{"formula": "In4P3As", "sg": "P-43m", "xc": "PBE0", "computed smallest direct gap [eV]": 1.683}
{"formula": "N2 Sc1 Y1", "sg": "P3m1, trigonal", "xc": "rSCAN", "computed smallest direct gap [eV]": 2.193}
{"formula": "zinc blende InP", "case": "ε_biax = +1.5% in the (111) plane, all other strains zero", "xc": "GW (G0W0@PBE)", "computed smallest direct gap [eV]": 0.906, "experiment": "unstrained InP (sphalerite, F-43m): band gap = 1.3 eV"}
{"formula": "delafossite ScCuO₂", "sg": "R-3m, rhombohedral", "case": "external pressure of 2.5 GPa", "xc": "GLLB-SC", "computed smallest direct gap [eV]": 4.830, "experiment": "ScCuO2 (3-layer polytype, R-3m) at ambient pressure: optical gap = 3.88 eV (powder, UV-vis absorption spectra)"}